Calculated properties

- CdS (R3m, #160): PBEsol mean atomic volume 24.7 Å^3/atom [lab value: CdS (F-43m): volume 24.81 Å³/atom (diffraction)]
- TcPdO4 (P21/c, #14): HSE06 (remark: doubtful: a missing or small moment may come from starting with too little spin, or none) calculated E_g 0.00 eV
- Ga3BP4 (Amm2): GFN1-xTB (tight binding) Θ_D (elastic) 414.6 K
- CsCl-type CdO, under an applied pressure of 6 GPa: PBEsol density of states N(E) averaged over approximately E_F ± 0.2 eV 0.270 states/eV per atom, mean carrier speed at the Fermi energy 1.604 10⁵ m/s
- SiH4 (I-43m, #217), under an applied pressure of 1 GPa: optB88-vdW hole eff. mass (directional harmonic avg.) 1.035 m_0
- Sc4SiPS2 (F222): optB88-vdW density of states N(E) averaged over approximately E_F ± 0.4 eV 0.265 states/eV per atom
- Al4B2P5Sb (P3m1, #156): r2SCAN (remark: doubtful) density of states N(E) averaged over approximately E_F ± 0.4 eV 0.105 states/eV per atom
- rhombohedral LaAlO3 (R-3c): r2SCAN G_H 86.17 GPa, Young's modulus (Voigt–Reuss–Hill average) 226.4 GPa, elastic constant C13 95.46 GPa, elastic constant C33 430.3 GPa, elastic constant C44 110.5 GPa [lab value: C13 93 GPa (Brillouin scattering and ultrasound), C33 411 GPa (Brillouin scattering and ultrasound), C44 121 GPa (Brillouin scattering and ultrasound)]
- Sc3TiPd4 (I4/mmm), +2% biaxial strain in the (001) plane, other dimensions held: r2SCAN mean nearest-neighbour distance 2.837 Å, distance from palladium to the closest atom in its first coordination shell 2.817 Å, longest Pd bond length in the first coordination shell 3.435 Å
- PdCu (Pmmn), on the lattice of PdAg: r2SCAN mean nearest-neighbour distance 2.719 Å, avg. NN distance at the Cu site (12 neighbors) 2.813 Å
- Zr2CrAg (P4/mmm, #123): r2SCAN formation energy from the elements 0.11 eV per atom
- V3Mo3Sn2 (R-3, #148): r2SCAN density of states N(E) averaged over approximately E_F ± 0.4 eV 0.546 states/eV per atom